Simulation summary

According to PBE+rVV10L, 1T-HfSe2 in P-3m1 has a theoretical energy gap of 0.38 eV. In the lab, it shows a band gap of 1.22 eV (CdI2-type layered hexagonal, single crystal, 300 K, optical absorption).
According to PBE+D3(BJ), MgZnO2 in Cm has a theoretical energy gap of 1.81 eV. As measured, MgZnO2 (alloy, P63mc) has a band gap of 4.5 eV (film).